Simulation summary

r2SCAN run on Cu₃Ca₂Ba₂TlO₉ (Tl-1223) finished: enthalpy of formation = -1.87 eV/atom
r2SCAN run on Co4Be11Si3 (P3m1) finished: cell volume per atom = 8.5 Å3/atom
r2SCAN run on B33 titanium nickelide finished: net magnetic moment μ = 0.00 Bohr magnetons per atom
PBE run on rock-salt LaSe (Fm-3m) finished: enthalpy of formation = -1.99 eV/atom [observed: formation enthalpy = -398.5 kJ/mol, or -2.0651 eV/atom (298 K)]
r2SCAN run on CrScTe₃ (Fddd, #70) finished: enthalpy of formation = -0.92 eV/atom
r²SCAN, of the electrons alone, at long wavelengths run on H₃₀Si₁₄C₆O₂₅ (P1, #1) finished: refr. index = 1.359, optical anisotropy Δn = 0.016
r2SCAN run on sodium lutetium tetrafluoride (P4/mmm, #123) finished: crystallographic density Dx = 6.03 g/cm^3, decomposition energy (negative if stable) = 19 meV atom⁻¹, cohesive energy Ec = 5.42 eV/atom
r2SCAN run on Mn4SiSe2 (I4/mmm) finished: net magnetic moment μ = 0.00 Bohr magnetons per atom
PET-MAD run on CaCu4MgO8 (I-4), temperature: 1600 finished: average linear CTE (300–1600 K, MD with a universal MLIP) = 15.1 10⁻⁶/K, thermal expansion anisotropy (max − min over the cell axes) from 300 K to 1600 K in MD with a universal interatomic potential = 12.9 10⁻⁶/K
PBE run on Ti₃NdSb₄ (Fmmm, #69) (remark: 4f moments left out) finished: net magnetic moment μ = 0.00 Bohr magnetons per atom
r2SCAN run on NH5VSe2O7 (P21/m) finished: max. atomic moment = 0.70 Bohr magnetons, spontaneous magnetization = 0.00 T, ferromagnetic stabilization energy relative to the lowest competing magnetic order = -3 meV per magnetic atom
HSE06 run on strontium yttrium niobate (I4mm, #107) finished: calculated energy gap = 4.49 eV [observed: Sr2YNbO6 (P21/c): band gap = 3.9 eV (powder, diffuse reflectance)]
HSE06 run on Bi₂CaSrCs₂ (Pmc2₁, #26) finished: calculated energy gap = 1.60 eV
HSE06 run on CsClO4 (P4/nmm) finished: calculated direct gap Eg^dir = 7.59 eV
DD-r²SCANH run on Al2SiO4F2 (Pnma) finished: calculated energy gap = 10.74 eV
r2SCAN run on Y₇Ca₃Si₆ (P-62m, #189) finished: max. atomic moment = 0.04 Bohr magnetons, spontaneous magnetization = 0.03 T, absolute DOS spin polarization at EF = 3 %, ferromagnetic stabilization energy relative to the lowest competing magnetic order = 14 meV per magnetic atom
PBE run on Rh₂YSi₂ (I4/mmm, #139) finished: net magnetic moment μ = 0.00 Bohr magnetons per atom
r2SCAN run on PtPdCo₆ (Fm-3m, #225) finished: calculated energy gap = 0.00 eV
r2SCAN run on Au₂HoSi₂ (I4/mmm, #139) finished: enthalpy of formation = -0.57 eV/atom
r2SCAN run on Li₂Mn₃O₇B₂ (Cc, #9) finished: net magnetic moment μ = 0.00 Bohr magnetons per atom
r²SCAN+rVV10 run on Tl3W2Br9 (P-3m1) finished: enthalpy of formation = -0.62 eV/atom
a learned potential, harmonic, on a structure that the potential relaxed and DFT didn't run on Cu3BeI5 (P1) finished: frequency of the softest zone-centre optic mode with a machine-learning interatomic potential (negative when imaginary) = 32 cm^-1, MLIP highest zone-center phonon frequency without the non-analytical correction = 464 cm^-1, MLIP-predicted frequency of the softest cell-doubling mode (negative for an unstable mode) = 18 cm^-1, most negative phonon frequency (MLIP, 0 if no imaginary modes) = 0 cm^-1, MLIP maximum phonon frequency = 471 cm^-1, first moment of the normalised phonon DOS from a machine-learned potential = 135 cm^-1
r2SCAN run on aluminium orthovanadate (Cmcm, #63) finished: cell volume per atom = 10.8 Å3/atom
r²SCAN+rVV10 run on NaK₂S₃ (Amm2, #38) finished: enthalpy of formation = -1.06 eV/atom
G0W0 with spin-orbit coupling run on lead bromoiodide (Pnma, #62) finished: calculated energy gap = 3.17 eV
HSE06 run on Li3LuO3 (Pm-3m) finished: calculated energy gap = 3.10 eV
derived from the RPA on the volume (on PBEsol's orbitals) run on LaRbO₂ (R-3m, #166) finished: ρ_RPA = 5.41 g/cm^3
HSE06 run on caesium iodate (R3m, #160) finished: calculated energy gap = 4.30 eV [observed: band gap = 4.2 eV (powder)]
r²SCAN+rVV10 run on TaOCl2 (Pmmn) finished: crystallographic density Dx = 5.59 g/cm^3, decomposition energy (negative if stable) = -10 meV atom⁻¹, cohesive energy Ec = 5.61 eV/atom
PBE run on CaBe2Ge2-type Ir₂YSi₂ finished: cell volume per atom = 16.8 Å3/atom [observed: volume = 16.12 Å³/atom (293 K, diffraction)]
PBE run on Fe₃Ba₄GeO₁₂ (Im-3, #204) finished: crystallographic density Dx = 6.42 g/cm^3, cohesive energy Ec = 5.12 eV/atom, N(EF) = 0.10 per eV per atom
r2SCAN run on Pt₄Ti₃ (R-3, #148) finished: cell volume per atom = 15.7 Å3/atom